* Pt$_3$Pd$_3$Sb$_2$ (I-4m2, #119): MACE-MPA-0 (machine-learned potential) (remark: without LO-TO splitting) highest Γ-point phonon frequency 165 1/cm
* InB$_3$N$_2$As$_2$ (R3m, #160): PBEsol atomic volume 12 Å^3/atom
* 3C-SiC (F-43m), +2.4% uniaxial strain along [001], other dimensions held: PBEsol E(ε) − E(0) 7.113 meV/atom, uniaxial stress (tension positive) 9.213 GPa
* ilmenite-type sodium metaniobate (R-3, #148): PBE C33 94.10 GPa, C44 25.52 GPa, ν$_H$ 0.288, longitudinal acoustic velocity (polycrystalline average) 5.598 km s⁻¹, transverse sound velocity v$_t$ of the polycrystalline aggregate 3.054 km s⁻¹, Debye temperature from elastic wave velocities 428.4 K
* MoCoSi (Amm2, #38), +1% [001] uniaxial strain: PBEsol a-axis length 7.359 Å, b lattice parameter 4.777 Å, length of lattice vector c 8.217 Å, D$_{calc}$ 8.415 g/cm3, average distance from each atom to its closest neighbor 2.401 Å, shortest Mo–X distance (X in the first shell) 2.658 Å
* AgScO$_2$ (P4/mmm, #123): r²SCAN+D3(BJ) average Fermi velocity 2.127 10⁵ m/s
* Bi$_7$AsSe$_4$ (P3m1, #156), sheared by +1.5% between the [1-100] and [0001] axes: PBE+D4 density of electronic states g(E) within roughly 0.4 eV on either side of the Fermi level 0.377 states/eV per atom
* HfZrTi$_2$Se$_8$ (C222, #21): r2SCAN a-axis length 7.374 Å, b lattice parameter 11.04 Å, length of lattice vector c 7.374 Å, D$_{calc}$ 5.519 g/cm3, average distance from each atom to its closest neighbor 2.570 Å
* Sr$_2$TiCrO$_6$ (P4/mmm, #123): PBE density of electronic states g(E) within roughly 0.2 eV on either side of the Fermi level 0.322 states/eV per atom, spin polarization near the Fermi level 99.86 %, largest on-site spin moment 1.853 Bohr magnetons
* WMoS$_4$ (P-3m1, #164): LDA (remark: doubtful: it includes the strain energy of another functional's geometry) formation energy per atom -1.1 eV atom⁻¹
* Cd$_3$ZnS$_4$ (Cm, #8), +1.2% [100] uniaxial strain: PBEsol theoretical band gap 1.2 eV
* ZrWN2 (R-3m): PBEsol atomic volume 11 Å^3/atom
* elemental ruthenium, at 6 GPa: GFN1-xTB (tight binding) atomic volume 14 Å^3/atom [experiment: Ru (P63/mmc) at ambient pressure: volume = 13.55 Å³/atom (diffraction)]
* Ta$_3$Nb$_3$Ru$_2$C$_4$ (P-3m1, #164), -1% [1-100] uniaxial strain: PBE density of electronic states g(E) within roughly 0.4 eV on either side of the Fermi level 0.560 states/eV per atom, E(ε) − E(0) 1.478 meV/atom, uniaxial stress (tension positive) -3.502 GPa
* VSnS2Se2 (P-3m1), on the lattice of VPtS2Se2: PBE+D3(BJ) density of electronic states g(E) within roughly 0.2 eV on either side of the Fermi level 0.519 states/eV per atom, spin polarization near the Fermi level 72.22 %, largest on-site spin moment 1.324 Bohr magnetons
* WVO4 (P21/c), -0.8% biaxial strain in the (010) plane: PBE magnetization M 0.4 Bohr magnetons per atom